Simulation summary

At the PBE level, hafnon (HfO<sub>4</sub>Si) (+1.2% uniaxial strain along [100]) (remark: doubtful) shows a m<sub>e</sub>* of 2.73 m_0.
According to r2SCAN+rVV10, lithium ruthenium nickel oxide (Li<sub>3</sub>RuNi<sub>3</sub>O<sub>8</sub>) (space group R-3m) has a total magnetic moment per atom of 0.29 μ_B/atom.
At the LDA level, molybdenum iron nitride (Mo<sub>2</sub>Fe<sub>2</sub>N) (space group P4/mmm) shows a total magnetic moment per atom of 0.24 μ_B/atom.
Experiment gives O2Si (P63/mmc) a volume of 15.23 Å³/atom (diffraction). According to PW91, beta-tridymite O<sub>2</sub>Si has a cell volume per atom of 17.7 Å³ per atom.